Calculated properties

Within PBEsol, Ba2CoGa (R3m) (+0.5% uniaxial strain along [11-20]) is found to have a density of states within about 0.2 eV of the Fermi level of 1.167 states/eV per atom, an energy relative to the unstrained cell of 0.019 meV/atom and a uniaxial stress, positive in tension of 0.044 GPa.

Within PET-MAD-S 1.6 (machine-learned potential), Ba4RhAsBr2 (P2/m, no. 10) is found to have a volume of 36.7 Å³/atom.

Within r2SCAN+rVV10+SOC, AgCuAl2Te4 (I-4, no. 82) is found to have a calculated smallest direct gap of 1.442 eV.

Within HSE06, Ta2Nb5 (R-3m, no. 166) is found to have a volume of 17.9 Å³/atom.

Y6SbO12 (R-3) was studied in HSE06, where its lowest optical phonon at the zone centre (negative if imaginary) equals -74.38 cm⁻¹.

Rh3In4 (Cmmm) was studied in HSE06, where its density of states within about 0.2 eV of the Fermi level equals 0.353 states/eV per atom.

ordered Mg0.75Zn0.25Se (R-3m, no. 166) was studied in PBEsol, where its hole mass (harmonic mean over directions) equals 0.563 m_e, its shear modulus (Hill average) equals 41.08 GPa, its Young's modulus (Hill average) equals 102.8 GPa, its elastic constant C11 equals 124.1 GPa and its elastic constant C12 equals 43.45 GPa.

Within PBEsol, LaTi2PdAu (I4mm, no. 107) (cell parameters taken from LaTi2PdRh) is found to have a density of states within about 0.2 eV of the Fermi level of 1.252 states/eV per atom.

Nb6IrPd (I4/mmm, no. 139) was studied in r2SCAN, where its formation energy equals -0.22 eV/atom.

Within r2SCAN, KGeH3 (potassium germyl) (R3m, no. 160) is found to have an electron effective mass of 0.65 m_e.

Within HSE06+D3, HgPSeS2 (C2/m, no. 12) (cell parameters taken from ZnPSeS2) is found to have a lowest optical phonon at the zone centre (negative if imaginary) of -28.55 cm⁻¹.

Within PBEsol, AgAuCuSbSe4 (P222) is found to have a volume of 21.7 Å³/atom.

Within PET-OMat-S (machine-learned potential), Mg8In (I4/mmm, no. 139) is found to have a bulk modulus of 35 GPa.

Within GFN1-xTB (tight binding), NbPt3S6Se2 (P3m1, no. 156) is found to have a calculated band gap of 0.00 eV.

Within PET-MAD-S 1.6 (machine-learned potential), AgPt3 (Pmmm, no. 47) is found to have a formation energy of 0.01 eV/atom.

PbSi5C6 (P-4m2) was studied in PBEsol (remark: doubtful), where its hole mass (harmonic mean over directions) equals 0.799 m_e.

Within PBEsol, ordered Rb0.8K0.2H (R-3m, no. 166) (under biaxial strain of -1% in the (0001) plane) is found to have an energy relative to the unstrained cell of 0.420 meV/atom and a mean in-plane stress, positive in tension of -0.270 GPa.

TaV2N3 (R32) (on the lattice of TaW2N3) was studied in PBEsol, where its density of states within about 0.2 eV of the Fermi level equals 0.095 states/eV per atom.

Rh2O3(II)-type gallium(III) oxide ((010) biaxial strain, ε∥ = +1%, ε⊥ = 0) was studied in PBEsol, where its calculated band gap equals 2.24 eV. As measured, unstrained Ga2O3 (C2/m) has a band gap of 4.8 eV (approximate).

Within HSE06+D3, As2Se3 (arsenic selenide) (P-3m1, no. 164) (under biaxial strain of +2.4% in the (0001) plane) (remark: without LO-TO splitting) is found to have a highest zone-center phonon of 255 cm-1.

NaSnBr3 (sodium tin bromide) (Cmc21, no. 36) (under biaxial strain of +0.5% in the (010) plane) was studied in r2SCAN+rVV10, where its volume equals 31.7 Å³/atom.

La2NiP2 (I4/mmm, no. 139) (under biaxial strain of +3% in the (100) plane) was studied in HSE12s, where its calculated band gap equals 0.00 eV.

Ba2SrIn2O6 (C2/m) was studied in HSE06, where its calculated smallest direct gap equals 3.120 eV.

Within WC, ordered Zr0.25Ti0.75S2 (R-3m, no. 166) (remark: doubtful: the cell and its end members may not have kept one structure) is found to have an energy of mixing from TiS2 and ZrS2 in the Fd-3m structure of 7.788 meV/atom.

Within r2SCAN, Ca3SnGe2Te6 (P1, no. 1) is found to have a hole mass (harmonic mean over directions) of 0.196 m_e and an energy of mixing from CaGeTe2 and CaSnTe2 in the Pm structure of -0.095 meV/atom.

Within HSEsol, LuPt2Si2 (I4/mmm, no. 139) is found to have a calculated band gap of 0.00 eV.

Within PET-OMat-S (machine-learned potential), RuPd3 (Pm-3m, no. 221) (remark: without LO-TO splitting) is found to have a highest zone-center phonon of 207 cm-1.

Within GFN1-xTB (tight binding), BeCu2BrCl3 (Cm, no. 8) (under biaxial strain of -2.4% in the (010) plane) (remark: without LO-TO splitting) is found to have a highest zone-center phonon of 565 cm-1.

ordered Mg0.25Zn0.75O (Cmmm, no. 65) (-3.6% strain along [100], no Poisson relaxation) was studied in LDA, where its calculated band gap equals 1.62 eV. Experimentally, Mg0.25Zn0.75O (alloy, P63mc) has a band gap of 3.83 eV (film, optical absorption).

Within r2SCAN, ScAlCO (P63mc, no. 186) (uniaxial strain ∥ [1-100]: -0.8%) is found to have a lattice constant a of 3.230 Å, a lattice constant c of 10.21 Å, a density of 3.582 g/cm³, a mean distance to the nearest neighbour of 1.946 Å, a shortest distance from C to its first shell of neighbours of 2.027 Å and a longest distance from C to its first shell of neighbours of 2.036 Å.

Within LMBJ, ordered Zn0.25Cd0.75Te (R3m, no. 160) is found to have an electron effective mass of 0.15 m_e.

Within PET-OMAD-S (machine-learned potential), In2GaAlP3Sb (Cm) is found to have a longitudinal speed of sound in a polycrystal of 4.782 km/s, a transverse speed of sound in a polycrystal of 2.584 km/s and an elastic Debye temperature of 294.7 K.